When tetragonal AlIrRuTi in P4mm, no. 99 (uniaxially strained by +3% along [001]) is calculated with PBEsol, the unit-cell edge length a is 3.020 angstrom, the unit-cell edge length c is 6.157 angstrom, the density is 10.89 g/cm3, the average nearest-neighbor distance ⟨dNN⟩ is 2.612 angstrom, the smallest first-neighbour distance of iridium is 2.645 angstrom and the first-shell Ir bond distance (max.) is 3.081 angstrom.
We ran PBEsol on monoclinic ZnMgO2 in Pm, no. 6 ((010)-plane biaxial strain: +1%) and found that its unit-cell edge length a is 5.689 angstrom, its lattice parameter b is 3.234 angstrom, its unit-cell edge length c is 10.41 angstrom, its density is 4.220 g/cm3, its average nearest-neighbor distance ⟨dNN⟩ is 1.975 angstrom and its smallest first-neighbour distance of zinc is 1.974 angstrom.
We ran PBE on Lu2SiO5 in P21/c (-1.5% biaxial strain in the (001) plane) and found that its unit-cell edge length a is 8.988 angstrom, its lattice parameter b is 6.498 angstrom, its unit-cell edge length c is 6.767 angstrom, its density is 7.788 g/cm3, its average nearest-neighbor distance ⟨dNN⟩ is 1.838 angstrom and its smallest first-neighbour distance of silicon is 1.624 angstrom. Measurements on Lu2SiO5 (P21/c) find a = 8.987, b = 6.706, c = 6.595 Å (X-ray diffraction, on the paper's own axes). Measurements on unstrained Lu2SiO5 (C2/c) find a density of 7.4 g/cm³ (Ce-activated scintillator).
We ran PBEsol on YScIn2Al2N6 in P3m1 and found that its unit-cell edge length a is 3.177 angstrom, its unit-cell edge length c is 15.40 angstrom, its density is 6.186 g/cm3, its average nearest-neighbor distance ⟨dNN⟩ is 2.203 angstrom, its smallest first-neighbour distance of yttrium is 2.321 angstrom and its first-shell Y bond distance (max.) is 2.328 angstrom.
When orthorhombic Au2Na4SbAs in Amm2, no. 38 ((100)-plane biaxial strain: -0.75%) is calculated with PBE, the unit-cell edge length a is 5.986 angstrom, the lattice parameter b is 9.091 angstrom, the unit-cell edge length c is 7.260 angstrom, the density is 5.739 g/cm3, the average nearest-neighbor distance ⟨dNN⟩ is 2.816 angstrom and the smallest first-neighbour distance of gold is 2.527 angstrom.
We ran PBE+D3(BJ) on trigonal In2Zn3S6 in P3m1, no. 156 ((0001)-plane biaxial strain: +1.2%) and found that its unit-cell edge length a is 3.910 angstrom, its unit-cell edge length c is 17.97 angstrom, its density is 4.315 g/cm3, its average nearest-neighbor distance ⟨dNN⟩ is 2.385 angstrom, its smallest first-neighbour distance of indium is 2.461 angstrom and its first-shell In bond distance (max.) is 2.679 angstrom. In experiments on unstrained In2Zn3S6 (P3m1), a = 3.87, c = 18.9 Å (X-ray diffraction). In experiments on unstrained In2Zn3S6 (hexagonal), the density is 4.23 g/cm³.
When In2Ga3N5 in C2 (-3% uniaxial strain along [010]) is calculated with PBEsol, the unit-cell edge length a is 10.54 angstrom, the lattice parameter b is 4.556 angstrom, the unit-cell edge length c is 7.463 angstrom, the density is 6.623 g/cm3, the average nearest-neighbor distance ⟨dNN⟩ is 1.987 angstrom and the smallest first-neighbour distance of gallium is 1.943 angstrom.
We ran PBE on monoclinic Ni3IrSi4 in Pm, no. 6 ((100)-plane biaxial strain: +1%) and found that its unit-cell edge length a is 5.209 angstrom, its lattice parameter b is 3.394 angstrom, its unit-cell edge length c is 5.891 angstrom, its density is 7.663 g/cm3, its average nearest-neighbor distance ⟨dNN⟩ is 2.330 angstrom and its smallest first-neighbour distance of iridium is 2.368 angstrom.
We ran PBE+D3(BJ) on trigonal Hf3SSe4Te in P3m1, no. 156 and found that its unit-cell edge length a is 3.714 angstrom, its unit-cell edge length c is 18.45 angstrom, its density is 7.617 g/cm3 and its average nearest-neighbor distance ⟨dNN⟩ is 2.662 angstrom.
When tetragonal Cu4Au2Gd2As5 in I4/mmm, no. 139 is calculated with PBE+U, the unit-cell edge length a is 3.982 angstrom and the unit-cell edge length c is 30.71 angstrom.
When rhombohedral Ni2Y2SiTe in R3m, no. 160 ((0001)-plane biaxial strain: -1%) is calculated with LDA, the unit-cell edge length a is 4.244 angstrom, the unit-cell edge length c is 21.53 angstrom, the density is 6.687 g/cm3, the average nearest-neighbor distance ⟨dNN⟩ is 2.556 angstrom, the smallest first-neighbour distance of yttrium is 2.449 angstrom and the first-shell Y bond distance (max.) is 3.134 angstrom.
When corderoite (Hg3S2Cl2) in I2_13, no. 199 (under an applied pressure of 4 GPa) is calculated with PBE, the unit-cell edge length a is 8.819 angstrom, the density is 7.136 g/cm3, the average nearest-neighbor distance ⟨dNN⟩ is 2.537 angstrom, the smallest first-neighbour distance of sulfur is 2.429 angstrom, the first-shell S bond distance (max.) is 2.429 angstrom and the relative change in volume ΔV/V0 is -11.98 %. In experiments on Hg3S2Cl2 (I213) at ambient pressure, a = 8.949 Å (diffraction). In experiments on Hg3S2Cl2 (corderoite, I213) at ambient pressure, the density is 6.827 g/cm³ (from X-ray cell).